Simulation summary

According to SevenNet-0 (machine-learned potential), SbTaO4 (I-4m2) has a lowest zone-center optical phonon frequency (negative if imaginary) of 40.09 cm^-1.

According to DFT (PBE), tetragonal Ca1 O6 Sr1 Ti2 (P4/mmm, no. 123) has a calculated band gap of 1.83 eV.

According to PET-OMat-S (machine-learned potential), trigonal ordered ZnSe₀.₅Te₀.₅ (P3m1, no. 156) (-0.75% biaxial strain in the (11-20) plane) (remark: without LO-TO splitting) has an ω_max(Γ) of 202 cm^-1.

At the LAK level, orthorhombic Al1 N3 Sc2 (Imm2, no. 44) shows an orientationally averaged effective hole mass (harmonic average) of 2.093 m_e.

According to DFT (PBE), orthorhombic C2 N3 Nb6 Si1 (Amm2, no. 38) (+1.6% uniaxial strain along [001]) has an electronic density of states near the Fermi level (within about 0.4 eV) of 0.518 states/eV per atom, an E_strain of 2.150 meV atom⁻¹ and a uniaxial stress (tension positive) of 3.615 GPa.

At the WC level, Sn3GeSi2N8 (C2) (+1.6% uniaxial strain along [010]) shows a calculated lowest direct bandgap of 0.928 eV.

At the rSCAN level, orthorhombic Cd2 S2 Se1 Zn1 (Imm2, no. 44) shows a calculated band gap of 1.60 eV.

According to GW (G0W0 from PBE), GeSi3O8 (C2) (+2.4% biaxial strain in the (001) plane) has a calculated lowest direct bandgap of 8.138 eV.

At the DFT (PBE) level, orthorhombic Ni1 Rb2 Te2 (Immm, no. 71) (+2% uniaxial strain along [010]) shows a unit-cell edge length a of 3.899 angstrom, a unit-cell edge length b of 8.345 angstrom, a c-axis lattice parameter of 10.85 angstrom, a volumetric mass density of 4.561 g cm⁻³, an average nearest-neighbor distance of 3.012 angstrom and a shortest Rb–neighbor distance in the first coordination shell of 3.686 angstrom.

At the DFT (PBE) level, Ge11Si (Cm) (-1% biaxial strain in the (010) plane) (remark: doubtful: the gap is so narrow that the bands may be crossed or inverted) shows a calculated band gap of 0.13 eV.

According to rSCAN, CoFe (Pm-3m) (-1% uniaxial strain along [111]) has a magnetic moment of 2.40 μB/atom. Measurements on unstrained CoFe (CuZn type, Pm-3m) find a saturation moment per atom of 2.35 μB (0 K, ordered state).

According to DFT (PBE), monoclinic In2 Ni3 Sb2 (C2/m, no. 12) has a unit-cell edge length a of 12.21 angstrom, a unit-cell edge length b of 4.113 angstrom, a c-axis lattice parameter of 5.435 angstrom, a volumetric mass density of 8.344 g cm⁻³, an average nearest-neighbor distance of 2.628 angstrom and an angle β between the conventional lattice vectors a and c of 108.7 degrees.

According to SevenNet-l3i5 (machine-learned potential), rhombohedral In1 N4 Sc1 Y2 (R3m, no. 160) has a ΔE_f of -1.27 eV per atom.

At the DFT (PBEsol) level, trigonal Al2 C4 Ti3 W3 (P3̄m1, no. 164) shows an electronic density of states near the Fermi level (within about 0.4 eV) of 0.343 states/eV per atom.

At the DFT (PBE) level, In2O (Pn-3m) shows a calculated band gap of 0.00 eV.

According to DFT (r2SCAN), epsilon-HFeO₂ (Pmn2₁, no. 31) has a volume per atom of 8.4 Å3/atom. In experiments on it, the volume is 8.19 Å³/atom (diffraction).

At the rev-vdW-DF2 level, monoclinic Mo4 S1 Se1 Te6 (Pm, no. 6) (+0.75% uniaxial strain along [010]) shows an orientationally averaged effective hole mass (harmonic average) of 1.935 m_e, an E_strain of 0.490 meV atom⁻¹ and a uniaxial stress (tension positive) of 0.940 GPa.

At the DFT (PBEsol) level, Ge3Sn (P-6m2) shows a K_0 of 60 GPa.

At the DFT (PBEsol) level, CuAu-ordered GaInP2 (P-4m2) (+0.8% biaxial strain in the (001) plane) (remark: without LO-TO splitting) shows an ω_max(Γ) of 332 cm^-1. Experimentally, unstrained GaInP2 (alloy, F-43m) has a highest zone-centre phonon of 372 cm⁻¹ (infrared transmission).

At the DFT (PBEsol) level, YTiGe (P4/nmm) (-1.2% biaxial strain in the (001) plane) shows a strain component in the direction normal to (001) of 0.815 %.

At the DFT (PBEsol) level, Ag5Ti2F13 (C2/m) (remark: doubtful) shows an orientationally averaged effective hole mass (harmonic average) of 3.885 m_e.

At the DFT (PBEsol) level, tetragonal Cd1 O2 Sr1 (P4/mmm, no. 123) shows a calculated band gap of 0.00 eV.

At the DFT (PBEsol) level, Ti8Si5Ge3 (Pm) (+2% biaxial strain in the (001) plane) shows a unit-cell edge length a of 8.553 angstrom, a unit-cell edge length b of 3.680 angstrom, a c-axis lattice parameter of 8.505 angstrom, a volumetric mass density of 5.216 g cm⁻³, an average nearest-neighbor distance of 2.628 angstrom and a shortest Si–neighbor distance in the first coordination shell of 2.610 angstrom.

According to DFT (r2SCAN), WC-type TaC (P-6m2) has a volume per atom of 11.5 Å3/atom. In experiments on TaC (Fm-3m), the volume is 11.04 Å³/atom (diffraction).

According to DFT (PBE), tetragonal Ca1 O6 Pb1 Zr2 (P4/mmm, no. 123) has a calculated band gap of 2.94 eV.

At the DFT (PBEsol) level, monoclinic Ge1 Mg4 O8 Zr1 (C2/m, no. 12) shows a ΔE_f of -2.71 eV per atom.

According to DFT (PBE), MgCuO2 (P4/nmm) (remark: doubtful: it includes the strain energy of another functional's geometry) has a ΔE_f of -1.22 eV per atom.

At the GFN1-xTB (tight binding) level, zincblende AlP (-3% biaxial strain in the (110) plane, other dimensions held) shows an E_strain of 22.03 meV atom⁻¹ and an avg. in-plane stress (+ = tension) of -5.865 GPa.

At the rVV10 level, SnPbSeTe (R3m) (remark: without LO-TO splitting) shows an ω_max(Γ) of 120 cm^-1.

According to DFT (PBEsol), cubic Co1 Mo1 Si1 (F4̄3m, no. 216) has a magnetic moment of 0.19 μB/atom.

At the GW (G0W0 from PBE) level, trigonal B1 In1 N2 (P3m1, no. 156) shows a calculated band gap of 1.47 eV.

At the CHGNet 0.3.0 (machine-learned potential) level, trigonal Mo4 N6 W1 Zr1 (P3m1, no. 156) (+3% uniaxial strain along [1-100]) shows a volume per atom of 10.7 Å3/atom.